First-principles data

We ran HSE06 hybrid DFT on AlB2N2Sb in Cm, monoclinic and found that its calculated lowest direct band-gap energy E_dir is 1.788 eV. We ran rSCAN on YAl3O6 in Pm, monoclinic and found that its calculated lowest direct band-gap energy E_dir is 4.212 eV. We ran GW (G0W0@PBE) on HfO2 in P4_2/nmc, tetragonal and found that its calculated lowest direct band-gap energy E_dir is 6.481 eV. Measurements on HfO2 (monoclinic, P21/c) find a smallest direct gap of 5.61 eV (powder, 300 K, diffuse reflectance). When AlGa2Sb3 in I-4m2, tetragonal is calculated with DFT (PBEsol), the calculated lowest direct band-gap energy E_dir is 0.369 eV. When CaZn2P2 in P-3m1, trigonal (+1.5% biaxial strain parallel to (11-20)) is calculated with HSE06@PBE, the calculated lowest direct band-gap energy E_dir is 1.851 eV. We ran HSE06@PBE on ZnSn3O4 in P4mm, tetragonal (at p = 6 GPa) and found that its calculated lowest direct band-gap energy E_dir is 2.240 eV. When B2 CsCl (+1.5% biaxial strain parallel to (111)) is calculated with DFT (PBEsol), the calculated lowest direct band-gap energy E_dir is 5.111 eV. As measured, unstrained CsCl (Pm-3m) has a band gap of 8.3 eV. We ran revPBE on a sheet of ordered GaTe0.5Se0.5 (under an in-plane biaxial strain of +2%) and found that its calculated lowest direct band-gap energy E_dir is 1.180 eV. When cubic double perovskite Sr2AlSbO6 (+0.75% [110] uniaxial strain) is calculated with HSE06@PBE, the calculated lowest direct band-gap energy E_dir is 3.581 eV. We ran HSE06@PBE on PbCdTe2 in I4/mcm, tetragonal (at p = 1.5 GPa) and found that its calculated lowest direct band-gap energy E_dir is 0.806 eV. We ran GW (G0W0@PBE) on ferroelectric NaNO2 and found that its calculated lowest direct band-gap energy E_dir is 6.739 eV. Measurements on NaNO2 (Imm2) find an optical gap of 3.14 eV (single crystal, 298 K, approximate, optical absorption edge). When cubic perovskite BaTiO3 is calculated with DFT (PBE), the calculated lowest direct band-gap energy E_dir is 1.903 eV. In experiments on BaTiO3 (Pm-3m), the band gap is 3.41 eV (thermal gap from high-temperature equilibrium conductivity (above 600 C), conductivity minimum vs PO2). When GaAl2As3 in P3m1, trigonal (+1% biaxial strain parallel to (0001)) is calculated with revPBE+D3(BJ), the calculated lowest direct band-gap energy E_dir is 1.123 eV. When Hf3Sn3N8 in P-6, hexagonal is calculated with HSE06 hybrid DFT, the calculated lowest direct band-gap energy E_dir is 2.255 eV. When BaGeF6 in R-3m (+1.6% biaxial strain in the (0001) plane) is calculated with PW91, the calculated lowest direct band-gap energy E_dir is 5.532 eV. We ran DFT (PBE) on Au2ZnO4 in I41/amd and found that its calculated lowest direct band-gap energy E_dir is 1.415 eV. When chalcopyrite ZnSiAs2 in I-42d, tetragonal (-1% biaxial strain parallel to (100)) is calculated with DFT (PBE), the calculated lowest direct band-gap energy E_dir is 1.081 eV. In the lab, unstrained ZnSiAs2 (chalcopyrite, I-42d) shows a smallest direct gap of 2.13 eV (300 K, A transition, pseudodirect material). When RbNa5S6 in Amm2, orthorhombic (+3% biaxial strain parallel to (010)) is calculated with HSE06 hybrid DFT, the calculated lowest direct band-gap energy E_dir is 2.868 eV. When BaAl2HfO6 in P4/mmm, tetragonal (at p = 7.5 GPa) is calculated with revTPSS, the calculated lowest direct band-gap energy E_dir is 2.580 eV. When low cristobalite (SiO2) (-2% [110] uniaxial strain) is calculated with PBE0@PBE, the calculated lowest direct band-gap energy E_dir is 8.065 eV. In experiments on unstrained SiO2 (P42/mnm), the optical gap is 8.75 eV (single crystal, 290 K, optical absorption threshold). We ran HSE06@PBE on HfZrO4 in Pc (+1% biaxial strain in the (100) plane) and found that its calculated lowest direct band-gap energy E_dir is 5.826 eV. We ran PBE0@PBE on α-Ga2O3 in R-3c and found that its calculated lowest direct band-gap energy E_dir is 5.324 eV. In the lab, it shows a smallest direct gap of 5.3 eV (α (corundum)). We ran GLLB-SC on ordered Sn0.1Si0.4Ge0.5 in I-4, tetragonal (-1% [100] uniaxial strain) and found that its calculated lowest direct band-gap energy E_dir is 1.457 eV. We ran rev-vdW-DF2 on YGe2InTe5 in P3m1, trigonal (-1% biaxial strain parallel to (0001)) (remark: doubtful: the gap is so narrow that the bands may be crossed or inverted) and found that its calculated lowest direct band-gap energy E_dir is 0.692 eV. When ordered Ga0.5Al0.5N in R-3m, rhombohedral is calculated with GW (G0W0@PBEsol), the calculated lowest direct band-gap energy E_dir is 4.243 eV. When WMo2S6 in Cm, monoclinic is calculated with DFT-LDA, the calculated lowest direct band-gap energy E_dir is 1.169 eV. When Mn4O3S3 in R32, rhombohedral (biaxially strained by +3% in the (0001) plane, cell otherwise fixed) is calculated with HSEsol (remark: doubtful: the step to a band edge, which was taken from another method's bands, may not hold here), the calculated lowest direct band-gap energy E_dir is 1.112 eV. When LiZnAlF6 in P312, trigonal is calculated with GW (G0W0@PBEsol), the calculated lowest direct band-gap energy E_dir is 10.33 eV. When PbSi5C6 in P3m1, trigonal is calculated with optB88-vdW, the calculated lowest direct band-gap energy E_dir is 1.138 eV. We ran HSE06@PBE on β-MgCl2 in P-3m1 and found that its calculated lowest direct band-gap energy E_dir is 6.938 eV. Measurements on MgCl2 (R-3m) find a band gap of 7.5 eV (estimated from Cl K X-ray emission and absorption spectra). When ordered SnS1.6Se0.4 in P-3m1, trigonal is calculated with PBE0@PBE, the calculated lowest direct band-gap energy E_dir is 2.599 eV. We ran r²SCAN0 on TiSn3O6 in P4/mmm and found that its calculated lowest direct band-gap energy E_dir is 3.323 eV.